First-principles data

According to scattering in proportion to the density of states in r²SCAN with spin-orbit coupling, Cu3K3S7W2 in P2_1 (temperature: 300, doping: 20) has an n-type Seebeck coefficient S (n = 10²⁰ cm⁻³, T = 300 K, scattering rate ∝ DOS) of -66 μV K⁻¹ and a Seebeck coefficient at 300 K and a hole concentration of 10²⁰ cm⁻³ (scattering rate proportional to the DOS) of -83 μV K⁻¹.
At the DFT-r2SCAN level, Mg2Zr in P-3m1 shows a total magnetic moment per atom of 0.0 Bohr magnetons per atom.
At the DFT-HSE06 level, AlBLa2N4 in I-4 shows a total magnetic moment per atom of 0.0 Bohr magnetons per atom.
At the PBEsol ΔSCF, scaled to measurement level, CaLiMgN3Si in C2/m shows an estimated lowest 4f→5d absorption energy of Ce³⁺ of 2.40 eV.
At the DFT-r2SCAN level, Cr20KS32 in P2/m shows an enthalpy of formation of -1.0 eV atom⁻¹.
According to DFT-r2SCAN, the (100) surface of CeAg2O3 in C2/m has a VBM depth below vacuum of 5.2 eV.
According to r²SCAN+D4, BrC2HfNb9P7S in R3m has a V/N of 16 Å³ per atom.
According to DFT-r2SCAN, Ge16La16ReTi15 in I-42m has a calculated density of 6.29 g/cm3, a decomposition energy (negative if stable) of 41 meV atom⁻¹, a cohesive energy (E_coh) of 4.94 eV atom⁻¹ and a DOS at the Fermi level of 0.29 per eV per atom.